According to r2SCAN+rVV10, SnTe (tin telluride) [Pnma] has a G of 16 GPa and a Young's modulus of elasticity of 39 GPa. When SnTe (Fm-3m) is measured, the shear modulus is 20.8 GPa (isotropic average of measured elastic constants) and the Young's modulus is 51.2 GPa (ultrasonic pulse echo).
At the r2SCAN+rVV10 level, Sn3Sb4 [R-3m] shows a G of 27 GPa and a Young's modulus of elasticity of 68 GPa.
According to r2SCAN, Ba3Nb4O12 [Im-3m] has a G of 115 GPa and a Young's modulus of elasticity of 287 GPa.
At the r2SCAN+rVV10 level, CrPt5 [Cmmm] shows a G of 86 GPa and a Young's modulus of elasticity of 231 GPa.
At the r2SCAN level, LiBaAs [P-6m2] shows a G of 25 GPa and a Young's modulus of elasticity of 61 GPa.
According to r2SCAN, LaVN3 [P1] has a G of 69 GPa and a Young's modulus of elasticity of 177 GPa.
At the r2SCAN level, KBePO4 (potassium beryllium phosphate) [Pna21] shows a G of 40 GPa and a Young's modulus of elasticity of 98 GPa.
According to r2SCAN, Tm6Pd2Al [Immm] has a G of 31 GPa and a Young's modulus of elasticity of 82 GPa.
According to r2SCAN, Hf2S (dihafnium sulfide) [Pnnm] has a G of 79 GPa and a Young's modulus of elasticity of 201 GPa.
At the r2SCAN level, LuHfN2 [R-3m] shows a G of 179 GPa and a Young's modulus of elasticity of 428 GPa.
According to r2SCAN, HfPd [Cmcm] has a G of 34 GPa and a Young's modulus of elasticity of 96 GPa.
According to r2SCAN, Hf3Ir [I-42m] has a G of 33 GPa and a Young's modulus of elasticity of 92 GPa.
According to r2SCAN, HfIr2 [I41/amd] has a G of 126 GPa and a Young's modulus of elasticity of 326 GPa.
According to r2SCAN, La4Zn2O [I4/mmm] has a G of 22 GPa and a Young's modulus of elasticity of 60 GPa.
At the r2SCAN+rVV10 level, bcc barium shows a G of 6 GPa and a Young's modulus of elasticity of 15 GPa. In experiments on Ba (Im-3m), the shear modulus is 5 GPa and the Young's modulus is 12.85 GPa (bcc (A2), 298 K).
At the r2SCAN+rVV10 level, Nd3Cu3Sb4 [I-43d] shows a G of 56 GPa and a Young's modulus of elasticity of 137 GPa.
According to r2SCAN, BaTb2O4 [Pnma] has a G of 62 GPa and a Young's modulus of elasticity of 161 GPa.
At the r2SCAN+rVV10 level, HgCdTeSe [I212121] shows a G of 13 GPa and a Young's modulus of elasticity of 37 GPa.
At the r2SCAN+rVV10 level, Mg2HgCdS4 [I-42m] shows a G of 17 GPa and a Young's modulus of elasticity of 47 GPa.
At the r2SCAN level, Ta2N (ditantalum nitride) [P-31m] shows a G of 162 GPa and a Young's modulus of elasticity of 413 GPa. Measurements on Ta2N (P63/mmc) find a Young's modulus of 400 GPa (film, vacuum annealed at 600 C, on sapphire, nanoindentation).
At the r2SCAN+rVV10 level, Zn5Se4S [R3m] shows a G of 31 GPa and a Young's modulus of elasticity of 80 GPa.
At the r2SCAN level, Y2Zr3Si4 [P21/c] shows a G of 76 GPa and a Young's modulus of elasticity of 186 GPa.
At the r2SCAN+rVV10 level, BiIn2Te3 [P-3m1] shows a G of 18 GPa and a Young's modulus of elasticity of 47 GPa.
According to r2SCAN, Y3CoO6 [R-3] has a G of 62 GPa and a Young's modulus of elasticity of 166 GPa.
At the r2SCAN level, LaSb3O9 [Cmcm] shows a G of 62 GPa and a Young's modulus of elasticity of 163 GPa.
According to r2SCAN, Mn2ZnGa [P4/mmm] has a G of 57 GPa and a Young's modulus of elasticity of 141 GPa.
According to r2SCAN, NbFe4Al8 [I4/mmm] has a G of 90 GPa and a Young's modulus of elasticity of 221 GPa.
At the r2SCAN level, Ba2PtZn [Amm2] shows a G of 11 GPa and a Young's modulus of elasticity of 29 GPa.
According to r2SCAN, Ta4N5 [I4/m] has a G of 182.4 GPa and a Young's modulus of elasticity of 458 GPa.
At the r2SCAN level, Ca2IrO3 [Immm] shows a G of 63 GPa and a Young's modulus of elasticity of 162 GPa.
According to r2SCAN, Co7Al3 [C2/m] has a G of 108 GPa and a Young's modulus of elasticity of 270 GPa.
At the r2SCAN level, RbBS2 [R-3c] shows a G of 6 GPa and a Young's modulus of elasticity of 15 GPa.